With GGA-PBE, we obtain for Ba5Al12 [#71] a volume of 28.9 Å³/atom. Calculations on Ca3NiCrO6 [#167] with r²SCAN (remark: the magnetic order is undecided) yield a largest local moment of 1.63 Bohr magnetons and a J_s of 0.00 T. With r²SCAN, we obtain for Cu2AuZn [P4/nmm] a volume of 13.5 Å³/atom. With r²SCAN, we obtain for LaRhC2 [#76] a volume of 15.2 Å³/atom. Calculations on CsAuI2Cl [#12] with GGA-PBE yield a formation energy from the elements of -0.86 eV/atom. Calculations on CsSnAs [#12] with r²SCAN+rVV10 yield a volume of 35.7 Å³/atom. Calculations on Pd2PtCu [Cmmm] with r²SCAN yield a density of 13.73 g/cc, an energy above the convex hull of competing phases of -12 meV per atom, a cohesive energy of the solid of 4.54 eV/atom and a DOS(E_F) of 0.94 per eV per atom. With HSE, we obtain for Bi2Ti2O5Se2 [#139] a theoretical bandgap of 1.67 eV. Calculations on ordered EuI1.5Br0.5 [#11] with r²SCAN+rVV10 yield a formation energy from the elements of -1.98 eV/atom. With r²SCANh, we obtain for silver tantalate [#167] a theoretical bandgap of 3.20 eV. Experiment gives Sn2P2S6 (Pc) a volume of 22.86 Å³/atom (diffraction). With r²SCAN+rVV10, we obtain for ferroelectric tin thiohypodiphosphate a volume of 25.0 Å³/atom. Calculations on RbNa5Se3 [#164] with r²SCAN yield a volume of 28.7 Å³/atom.